Computed values

Experiment gives unstrained CuO (C2/c) a volume of 9.85 Å³/atom (diffraction). When copper(II) oxide (P42/mmc) (-1.6% [100] uniaxial strain) is calculated with TM, the volume is 10.8 Å³/atom.
We ran DFT-r2SCAN on W3Te4 (P63/m) (+3% [1-100] uniaxial strain) and found that its volume is 24.8 Å³/atom.
We ran r²SCAN+SOC on AgHg2Ga (R3m) and found that its volume is 20.4 Å³/atom.
When MgLa2SiO6 (I4/m) (+1.2% equibiaxial strain in (001)) is calculated with DFT-PBEsol, the volume is 11.1 Å³/atom.